the copper beryllium nitride CuBeN (space group P21/c) was studied in PBEsol, where its hole mass (harmonic mean over directions) equals 1.273 m_e, its shear modulus (Hill average) equals 45.99 GPa, its Young's modulus (Hill average) equals 124.7 GPa, its Poisson's ratio (Hill average) equals 0.356 and its longitudinal speed of sound in a polycrystal equals 6.533 km/s. Within PBE, HfTaSi (space group Amm2) (-3% uniaxial strain along [010]) is found to have a density of states within about 0.2 eV of the Fermi level of 0.693 states/eV per atom, an energy relative to the unstrained cell of 5.473 meV/atom and a uniaxial stress, positive in tension of -3.350 GPa. Within LDA, ZrBrCl (space group P4/nmm) is found to have a formation energy of -1.24 eV per atom. Within LDA, the copper indium oxide CuInO2 (space group P4mm) is found to have a density of states within about 0.2 eV of the Fermi level of 0.367 states/eV per atom and a mean Fermi velocity of 4.891 10⁵ m/s. ordered Mg2Sn0.5Si0.5O4 (space group P3m1) (+1.5% axial strain along [0001] at fixed cross-section) was studied in LDA, where its electron effective mass equals 0.41 electron masses. Within optB88-vdW, GeSi2N4 (space group Pm) (+3% uniaxial strain along [100]) is found to have a calculated band gap of 3.73 eV. ordered Sn0.5Ge0.5Se (space group R-3m) ((0001) in-plane biaxial strain of +1.2%) was studied in PBE, where its strain normal to the (0001) plane equals -1.083 %. Within PBE, zinc blende ZnSe (-2.4% [110] uniaxial strain) is found to have a volume of 23.2 Å³ per atom. Measurements on unstrained ZnSe (F-43m) find a volume of 22.55 Å³/atom (diffraction). Within PET-OMat-S+D3(BJ) (machine-learned potential), ordered Ge0.5Si0.5C (space group P3m1) ((0001) in-plane biaxial strain of +2%) is found to have a volume of 11.5 Å³ per atom. GeSi2O6 (space group C222) (P = 8 GPa) was studied in PET-OMat-S+D3(BJ) (machine-learned potential), where its volume equals 13.7 Å³ per atom. Within PET-OMAD-S (machine-learned potential), the Na-W compound NaW7 (space group P-4m2) ((110) in-plane biaxial strain of +1.5%) is found to have a volume of 16.2 Å³ per atom. Within RPBE, NbO2 (space group I41/amd) is found to have a density of states within about 0.2 eV of the Fermi level of 0.269 states/eV per atom.